{"compound": "GaAlPSb", "space_group": "P3m1, no. 156", "method": "PET-OMAD-S (machine-learned potential)", "formation energy [eV/atom]": -0.2}
{"compound": "SnMoS₄", "space_group": "P2₁/m, no. 11", "method": "RPBE", "density of states within about 0.4 eV of the Fermi energy [states/eV per atom]": 0.254}
{"compound": "Cd₂Zn₅O₇", "space_group": "R3m, no. 160", "method": "DFT-PBE", "ρ_calc [g/cm³]": 5.785, "average nearest-neighbor distance [Å]": 2.019, "lattice constant a [Å]": 3.353, "cell length c [Å]": 58.71, "avg. NN distance at the Cd site (4 neighbors) [Å]": 2.193}
{"compound": "cubic BaTiO3", "space_group": "Pm-3m", "system": "+0.75% biaxial strain in the (001) plane", "method": "optB88-vdW", "volume per atom [Å³ per atom]": 13, "lab value": "unstrained BaTiO3 (Pm-3m): volume = 12.89 Å³/atom (diffraction)"}